At the DD-r²SCANH level, Li3PS4 in I-42m shows a computed band gap of 5.00 eV.

At the DFT (PBE) level, Sb6O13 in Cm, no. 8 shows a computed band gap of 1.44 eV.

Experiment gives AgCuS (room-temperature orthorhombic (beta), Cmc21) a band gap of 1.25 eV (powder, 300 K, diffuse reflectance). At the hybrid DFT (HSE06) level, silver copper sulfide in Cmcm, no. 63 shows a computed band gap of 1.02 eV.

At the optB86b-vdW level, AlCl2F in C2/m, no. 12 shows a computed band gap of 5.35 eV.

At the DFT (r2SCAN) level, AgYTe2 in P3m1, no. 156 shows a computed band gap of 1.39 eV.

According to hybrid DFT (HSE06), Cs3AlO3 in C2/m, no. 12 has a computed band gap of 4.19 eV.

According to DFT (r2SCAN), Ba2Ge in Pnma, no. 62 has a computed band gap of 0.19 eV.

According to hybrid DFT (HSE06), LiCo2BO4 in I-42m, no. 121 has a computed band gap of 4.13 eV.

According to r²SCAN+rVV10, AgTe2I in P21, no. 4 has a computed band gap of 1.24 eV.

At the r²SCAN0 level, Cs3LaCl6 in Fm-3m shows a computed band gap of 7.10 eV.

According to hybrid DFT (HSE06), RhAsP in P21/c, no. 14 has a computed band gap of 0.91 eV.

As measured, AgBr (phase not stated) has a band gap of 2.7 eV (50 K). At the HSEsol level, silver bromide in F-43m, no. 216 shows a computed band gap of 2.23 eV.